{"compound": "ordered ZrSe1.5Te0.5", "space_group": "P3m1", "system": "cell parameters taken from Pt2Se3Te", "method": "r2SCAN+D3(BJ)", "remark": "without LO-TO splitting", "highest Γ-point phonon frequency [cm⁻¹]": 263}
{"compound": "ordered Mg0.25Cd0.75O", "space_group": "Pmmm", "method": "PBEsol", "formation enthalpy [eV/atom]": -1.46}
{"compound": "As3CdGeIn2Sb", "space_group": "Cm", "system": "+1.5% [010] uniaxial strain, lateral dimensions fixed", "method": "B3LYP+SOC", "strain energy per atom [meV/atom]": 1.724, "longitudinal stress in uniaxial tension (+) or compression (−) [GPa]": 1.207}
{"compound": "CaO4Ru", "space_group": "I41/a", "method": "HSE06", "total magnetic moment per atom [μB per atom]": 0.00}
{"compound": "BaPbLu4O8", "space_group": "Amm2", "system": "-3% biaxial strain in the (001) plane", "method": "r2SCAN", "static dielectric constant κ": 28.3}
{"compound": "zirconium disulfide", "space_group": "Pca21", "method": "HISS+SOC", "computed lowest direct bandgap [eV]": 2.409}
{"compound": "GeHfMo", "space_group": "Pnma", "system": "uniaxially strained by +1% along [010]", "method": "HISS", "computed Eg [eV]": 0.00}
{"compound": "Cd2S4SeZn3", "space_group": "Imm2", "method": "PBEsol", "bulk modulus [GPa]": 69}
{"compound": "AgCl6GeTl", "space_group": "P312", "method": "TASK", "electron effective mass m* [mₑ]": 1.48}
{"compound": "AsFrNa2Se4", "space_group": "I-42m", "method": "r2SCAN+D3(BJ)", "remark": "without LO-TO splitting", "highest Γ-point phonon frequency [cm⁻¹]": 291}
{"compound": "Nb2O2I3Br", "space_group": "P1", "method": "r2SCAN+D3(BJ)-ATM", "NbOBr2–NbOI2 mixing energy (C2 endmembers as reference) [meV/atom]": -0.865}
{"compound": "calcium pyrotantalate", "space_group": "P-1", "method": "r2SCAN", "V/N [Å³ per atom]": 14.8, "experiment": "Ca2Ta2O7 (Fd-3m): volume 12.67 Å³/atom (diffraction)"}
{"compound": "double perovskite strontium magnesium molybdate", "space_group": "I4/m", "method": "SevenNet-0 (machine-learned potential)", "V/N [Å³ per atom]": 12.8, "experiment": "Sr2MgMoO6 (P-1): volume 12.29 Å³/atom (diffraction)"}
{"compound": "In3Al2N4As", "space_group": "R3m", "system": "-1% biaxial strain in the (10-10) plane", "method": "r2SCAN", "V/N [Å³ per atom]": 15.5}
{"compound": "magnesium hafnate", "space_group": "R-3", "method": "SevenNet-0 (machine-learned potential)", "isotropic shear modulus μ (Hill approximation) [GPa]": 68.42, "modulus of elasticity (Hill average) [GPa]": 177.5, "elastic stiffness c11 [GPa]": 263.3, "elastic stiffness c12 [GPa]": 121.1, "elastic stiffness c13 [GPa]": 87.06, "elastic stiffness c33 [GPa]": 211.6}
{"compound": "Al2Pt9Sn", "space_group": "P-3m1", "method": "AM05", "electronic density of states near the Fermi level (within about 0.4 eV) [states/eV per atom]": 0.515}
{"compound": "Pt5Ru", "space_group": "Cmmm", "system": "cell parameters taken from RuIr5", "method": "r2SCAN", "electronic density of states near the Fermi level (within about 0.2 eV) [states/eV per atom]": 1.360}
{"compound": "NbRuSi", "space_group": "P-6m2", "method": "MS1", "electronic density of states near the Fermi level (within about 0.2 eV) [states/eV per atom]": 0.481, "average Fermi velocity [10⁵ m/s]": 5.767}
{"compound": "CsRbSe", "space_group": "P42/mmc", "method": "HSE06", "electron effective mass m* [mₑ]": 0.34}
{"compound": "α-bismuth", "method": "LDA", "V/N [Å³ per atom]": 33.8, "experiment": "volume 35.07 Å³/atom (78 K, diffraction)"}
{"compound": "Al2SnSi3O11", "space_group": "P1", "method": "rVV10", "average distance d_avg from Sn to the 4 nearest atoms [Å]": 1.964}
{"compound": "BaMg2P2", "space_group": "Fddd", "method": "PBEsol+D3(BJ)", "remark": "doubtful: it includes the strain energy of another functional's geometry", "relative energy E_rel (reference: I4/mmm structure) [meV/atom]": 46.97}
{"compound": "H2S3SeY2", "space_group": "Pm", "system": "uniaxially strained by -1.5% along [010]", "method": "r2SCAN+D3(BJ)", "a [Å]": 5.514, "b [Å]": 3.992, "c-axis length [Å]": 7.902, "ρ [g/cm3]": 3.389, "avg. NN distance rNN [Å]": 2.049, "shortest center-to-vertex distance in the Se coordination polyhedron [Å]": 2.756}
{"compound": "Be3Se5Zn2", "space_group": "R3m", "method": "MACE-MPA-0+D3(BJ) (machine-learned potential)", "lowest ω_opt(Γ) (< 0 if imaginary) [cm⁻¹]": 40.64}
{"compound": "C6Nb5Zr", "space_group": "P4/mmm", "method": "PBEsol", "lowest ω_opt(Γ) (< 0 if imaginary) [cm⁻¹]": 111.1, "phonon-limited basal-plane resistivity at 300 K [uOhm cm]": 23.56, "ρph(300 K) along c [uOhm cm]": 20.29, "EPC constant λ": 0.784, "electron mean free path at 300 K [nm]": 3.981}
{"compound": "RhYZn", "space_group": "Cmcm", "method": "PET-OMAD-S (machine-learned potential)", "formation enthalpy [eV/atom]": -0.70}
{"compound": "AuGe4Ni4PdRh2", "space_group": "I4mm", "system": "+1.6% (001) biaxial strain, out-of-plane dimension fixed", "method": "HSEsol", "computed Eg [eV]": 0.00}
{"compound": "BaHOI", "space_group": "P63mc", "method": "optB88-vdW", "formation enthalpy [eV/atom]": -2.17}
{"compound": "CoRuSc2", "space_group": "P4/mmm", "method": "SevenNet-0 (machine-learned potential)", "lowest ω_opt(Γ) (< 0 if imaginary) [cm⁻¹]": 76.77}
{"compound": "B19 PtTi", "space_group": "Pmma", "system": "(001) biaxial strain, ε = -2%", "method": "PBEsol", "electronic density of states near the Fermi level (within about 0.2 eV) [states/eV per atom]": 0.928, "average Fermi velocity [10⁵ m/s]": 3.624, "strain energy per atom [meV/atom]": 16.29, "average in-plane stress (tensile positive) [GPa]": -9.019}
{"compound": "AlN3Sc2", "space_group": "C2/m", "method": "HSE06", "remark": "without LO-TO splitting", "highest Γ-point phonon frequency [cm⁻¹]": 779}
{"compound": "La2Se4Sn", "space_group": "C2/m", "method": "HISS+SOC", "computed Eg [eV]": 1.72}